{"formula": "Tl2Ta4O11", "sg": "C2/c", "xc": "HSE06", "theoretical Eg^dir [eV]": 3.33, "volumetric mass density [g/cm3]": 10.09}
{"formula": "Sc2RuAl3", "sg": "P6_3/mmc", "xc": "r²SCAN", "B0 [GPa]": 119}
{"formula": "RbY21Ni14Si14Cl14", "sg": "P-6", "xc": "r²SCAN+rVV10", "B0 [GPa]": 26}
{"formula": "InSn2Se2Br", "sg": "P2_1/m", "xc": "r²SCAN+rVV10", "total magnetic moment per atom [Bohr magnetons per atom]": 0.00}
{"formula": "CsGa4O(OH)3F8", "sg": "Pm", "xc": "r²SCAN", "B0 [GPa]": 91}
{"formula": "Sr2Sc7Hf2In3C3O2", "sg": "P4mm", "xc": "PBEsol", "V/N [Å³/atom]": 18.8}
{"formula": "LaOBr", "sg": "P4/nmm", "xc": "HSE06", "theoretical Eg^dir [eV]": 5.30, "experimental value": "band gap = 5.35 eV (powder, diffuse reflectance)"}
{"formula": "Zn2Ta2O7", "sg": "C2/m", "xc": "r²SCAN+rVV10", "V/N [Å³/atom]": 13.3}
{"formula": "Sc3InO2", "sg": "Pmmn", "case": "(001) surface", "xc": "r²SCAN", "γ_surf [J/m²]": 1.06}
{"formula": "Ba3SnO", "sg": "Imma", "case": "(121) surface", "xc": "r²SCAN+rVV10", "γ_surf [J/m²]": 0.64}
{"formula": "In18WN20", "sg": "P2_1/m", "xc": "r²SCAN", "modulus of rigidity (G) [GPa]": 51, "Young's modulus E [GPa]": 135}
{"formula": "Li3LaN2", "sg": "Ia-3", "xc": "r²SCAN", "V/N [Å³/atom]": 13.2}
{"formula": "Sc4MgCu3 (110) surface", "sg": "Im-3m", "xc": "r²SCAN", "γ_surf [J/m²]": 1.23}
{"formula": "Mg4W3TeO16", "sg": "P2", "xc": "r²SCAN", "total magnetic moment per atom [Bohr magnetons per atom]": 0.00}
{"formula": "Lu15Co16Ni17", "sg": "F-43m", "case": "neutral Ni vacancy", "xc": "r²SCAN", "change in net spin moment caused by a single vacancy [μ_B]": -0.41}
{"formula": "Sr3Bi3Ge3(OH)2Se9F (001) surface", "sg": "C2/m", "xc": "r²SCAN+rVV10", "γ_surf [J/m²]": 0.13}
{"formula": "CsLaS2", "sg": "R-3m", "xc": "r²SCAN", "V/N [Å³/atom]": 32.9}
{"formula": "BaZrIr4Al3", "sg": "P4/mmm", "xc": "r²SCAN", "E_f [eV per atom]": -0.75}
{"formula": "Li3Ba2AgTe4", "sg": "Pmc2_1", "xc": "r²SCAN+rVV10", "modulus of rigidity (G) [GPa]": 19, "Young's modulus E [GPa]": 47}
{"formula": "As2Te2Se", "sg": "R-3m", "xc": "r²SCAN+rVV10", "E_f [eV per atom]": -0.05}
{"formula": "TaAu2", "sg": "I4/mmm", "case": "compare: mixture", "xc": "LDA against the same mixture relaxed again", "formation energy with respect to competing phases (LDA) [meV/atom]": -12}
{"formula": "TiTaW2C4", "sg": "R-3m", "xc": "PBEsol", "total magnetic moment per atom [Bohr magnetons per atom]": 0.00}
{"formula": "MgIn3Te4", "sg": "I-42m", "xc": "r²SCAN+rVV10", "E_f [eV per atom]": -0.44}
{"formula": "Mn3C2", "sg": "R-3c", "xc": "r²SCAN", "volumetric mass density [g/cm3]": 6.57, "ΔE vs. competing phases [meV/atom]": 61, "cohesive energy [eV per atom]": 4.99, "DOS at the Fermi level [per eV per atom]": 0.24}
{"formula": "Mg5PdSn12O30", "sg": "Amm2", "xc": "HSE06", "theoretical E_gap [eV]": 2.05}
{"formula": "Ge2SiSe4Br4 (011) surface", "sg": "P222_1", "xc": "r²SCAN+rVV10", "γ_surf [J/m²]": 0.11}
{"formula": "AgAuF4", "sg": "Cmc2_1", "xc": "HSE06", "theoretical E_gap [eV]": 2.75}
{"formula": "Ba2La5As3S4", "sg": "R3m", "xc": "r²SCAN", "B0 [GPa]": 65}
{"formula": "Li16Zn8Al16Se39", "sg": "P1", "xc": "r²SCAN+rVV10", "V/N [Å³/atom]": 22.8}
{"formula": "α-BaZn2As2", "sg": "Pnma", "xc": "HSE06", "theoretical Eg^dir [eV]": 0.73, "theoretical Eg^SOC [eV]": 0.66, "experimental value": "BaZn2As2 (tetragonal ThCr2Si2-type (beta), I4/mmm): band gap = 0.23 eV (ceramic, four-probe dc conductivity)"}
{"formula": "ThPt12 (10-11) surface", "sg": "R-3m", "xc": "r²SCAN", "γ_surf [J/m²]": 1.64}
{"formula": "InGeSiAs", "sg": "I2_12_12_1", "xc": "r²SCAN", "V/N [Å³/atom]": 24.5}